Calculated properties

1. orthorhombic titanium tungsten silicide TiWSi$_4$(110) surface (No. 22), film 4.1 angstroms in thickness: rev-vdW-DF2 electron work function 4.42 eV
2. Al$_3$Co intermetallic, slab model of the (111) surface, around 11 angstroms thick, outermost aluminum swapped out for antimony: DFT (PBE) electron work function 3.62 eV
3. Cu2Al3 (R-3m), (10-11) surface, 9.8 Å film: r2SCAN meta-GGA electron work function 4.29 eV
4. NiCu4 (C2/m), (001) surface, 5.4 Å film: DFT (PBE) electron work function 4.45 eV
5. 1T-NbSe2 (P-3m1), sheet, 4 layers: PBE+D3(BJ) electron work function 4.97 eV [measured: NbSe2 (P63/mmc): work function 5.9 eV]
6. Bi$_2$Sb$_2$SeTe$_5$, iodine dopant on a tellurium site (ITe) (next to 1 Bi and 2 Sb) in a sheet, doped with 20% iodine: DFT (PBE) (remark: doubtful) electron work function 4.42 eV
7. rock-salt zirconium(III) nitride(110) surface (No. 225), film 6.5 angstroms in thickness: DFT (PBEsol) electron work function 3.04 eV [measured: ZrN (Fm-3m): work function 3.9 eV]
8. MnP-type nickel monosilicide(001) surface (No. 62), film 11.2 angstroms in thickness: DFT (PBE) electron work function 4.44 eV [measured: NiSi (Pnma): work function 4.82 eV]